First-principles data

Boltzmann equation in the hybrid HSE06 run on HfSnO4 (P2/c), temperature: 300 finished: mean lattice thermal conductivity at 300 K by the Boltzmann equation in HSE06 = 16.53 W/(m K), lattice thermal conductivity in HSE06 at 300 K in the worst direction = 13.5 W/(m K), ratio of the best direction's lattice thermal conductivity to the worst's at 300 K by the Boltzmann equation in HSE06 = 1.39, mean width of the phonons, as a share of their frequency, at 300 K by the Boltzmann equation in HSE06 = 1.07 %, share of the lattice thermal conductivity that is tunnelling between modes at 300 K by the Boltzmann equation in HSE06 = 1.86 %
r2SCAN+U run on galaxite (MnAl2O4) finished: largest atomic moment = 4.01 μB, magnetisation = 0.00 T, lead of parallel spins over the best other order = -28 meV per magnetic atom; vs measured: ordered moment = 3.7 μB (spinel, for Mn, neutron diffraction)
DFT-r2SCAN run on BeSiP2 (I-42d), temperature: 300 finished: lattice thermal conductivity in its best direction at 300 K by the Boltzmann equation in r2SCAN = 131.80 W/(m K), mean lattice thermal conductivity with one isotope of each element at 300 K by the Boltzmann equation in r2SCAN = 128.84 W/(m K), share of the heat-carrying phonons' scattering that is by four-phonon collisions at 300 K by the Boltzmann equation in r2SCAN = 5.1 %, free path beyond which half of the heat is carried at 300 K by the Boltzmann equation in r2SCAN = 641.4 nm, lattice thermal conductivity along a at 300 K by the Boltzmann equation in r2SCAN = 123.91 W/(m K), lattice thermal conductivity along b at 300 K by the Boltzmann equation in r2SCAN = 123.91 W/(m K)
Boltzmann equation in PET-OMat, on a structure that the potential relaxed and DFT didn't run on Ni(BrO3)2 (P21), temperature: 300 (remark: without scattering by spins) finished: mean lattice thermal conductivity at 300 K by the Boltzmann equation in a learned potential = 1.28 W/(m K), lattice thermal conductivity in its best direction at 300 K by the Boltzmann equation in a learned potential = 1.67 W/(m K), lattice thermal conductivity in its worst direction at 300 K by the Boltzmann equation in a learned potential = 0.78 W/(m K), ratio of the best direction's lattice thermal conductivity to the worst's at 300 K by the Boltzmann equation in a learned potential = 2.15, mean lattice thermal conductivity with one isotope of each element at 300 K by the Boltzmann equation in a learned potential = 1.28 W/(m K), lattice thermal conductivity along a at 300 K by the Boltzmann equation in a learned potential = 1.66 W/(m K)
DFT-r2SCAN run on ordered In0.5Ga0.5F3 (R-3) finished: formation energy = -2.86 eV/atom
DFT-r2SCAN run on YOF(201) (P-4) finished: surface energy = 1.02 J/m2
DFT-r2SCAN run on BiCu3S4 (Pmn21) finished: spin polarisation of the current, negative for the minority spin = 0.00 %, lowest plasma frequency of any direction = 1.90 eV, highest plasma frequency of any direction = 2.55 eV, resistivity times mean free path = 25.5 10⁻¹⁶ Ω m², resistivity times mean free path, along the best axis = 18.7 10⁻¹⁶ Ω m², resistivity times mean free path, along the worst axis = 31.4 10⁻¹⁶ Ω m²
DFT-r2SCAN run on ferroelectric orthorhombic ZrO2 finished: density = 5.99 g/cm³, energy above competing phases = 17 meV/atom, cohesive energy = 7.52 eV/atom; vs measured: ZrO2 (baddeleyite, P21/c): density = 5.82 g/cm³ (measured specific gravity, natural mineral); ZrO2 (phase not stated): cohesive energy = 7.573 eV per atom (heats of formation)
r2SCAN+rVV10 run on tetradymite-type Sb2Te2Se finished: volume = 31.1 Å³/atom; vs measured: volume = 30.32 Å³/atom (302 K, diffraction)
DFT-r2SCAN run on ZnSc8Hf3Ti4N16 (R3m) finished: least plasma energy over polarisations = 3.27 eV, ratio of the second-greatest to the greatest of the three principal plasma energies = 1, share of sunlight that a flat surface absorbs = 50 %, transmittance of daylight through a film 10 nm thick = 80 %, plasmonic quality −ε1/ε2 at 633 nm = 0.00, reflectance at 633 nm = 19 %
DFT-r2SCAN run on Mg4BeSi10O25 (P2/c) finished: bulk modulus = 65 GPa
Boltzmann equation in r2SCAN run on LaVO4 (P21/c) finished: share of the lattice thermal conductivity that is tunnelling between modes at 300 K by the Boltzmann equation in r2SCAN = 18.97 %, ratio of the best direction's lattice thermal conductivity to the worst's at 300 K by the Boltzmann equation in r2SCAN = 1.33, lattice thermal conductivity in r2SCAN at 300 K in the worst direction = 2.00 W/(m K), mean width of the phonons, as a share of their frequency, at 300 K by the Boltzmann equation in r2SCAN = 2.97 %, mean lattice thermal conductivity at 300 K by the Boltzmann equation in r2SCAN = 2.27 W/(m K)
r2SCAN+U run on LuMgFeO4 (R3m) finished: density = 6.26 g/cm³, energy above competing phases = 37 meV/atom
DFT-r2SCAN run on Th2Si (I4/mcm) finished: density = 9.99 g/cm³, energy above competing phases = 15 meV/atom, cohesive energy = 6.07 eV/atom, states at Fermi level = 0.58 per eV per atom
DFT-r2SCAN run on Ba3Ta5O15 (P4/mbm) finished: formation energy = -3.27 eV/atom
DFT-r2SCAN run on Hf3AlN (Cmcm) finished: density = 11.52 g/cm³, energy above competing phases = -35 meV/atom, cohesive energy = 6.55 eV/atom, states at Fermi level = 0.46 per eV per atom; vs measured: Hf3AlN (phase not stated): density = 11.2 g/cm³ (ceramic)
r2SCAN+rVV10 run on α-AgSbS2 (C2/c), (101) surface finished: surface energy = 0.40 J/m2
DFT-r2SCAN run on ScGeTe (P4/nmm) finished: formation energy = -0.86 eV/atom
r2SCAN+rVV10 run on Ag2CuTaSe4 (P-42m) finished: volume = 26.5 Å³/atom
DFT-r2SCAN run on Sc4TiN4 (I4/m), spin-orbit: if heavy finished: resistivity at 300 K of a square wire 8 nm wide in r2SCAN, with any correction for spin-orbit coupling = 50.3 μΩ cm
r2SCAN+D4 run on ordered GaGeSe0.5S0.5 (R3m) finished: volume = 23.2 Å³/atom
rev-vdW-DF2 run on Rb6PdGe2S8 (P-1) finished: net magnetic moment = 0.00 μB/atom
r2SCAN+U run on Be15CrO16 (P-4m2) finished: shear modulus = 144 GPa, Young's modulus = 354 GPa
r2SCAN+rVV10 run on B1 ScSb finished: bulk modulus = 73 GPa; vs measured: bulk modulus = 58 GPa (powder, synchrotron X-ray diffraction under pressure)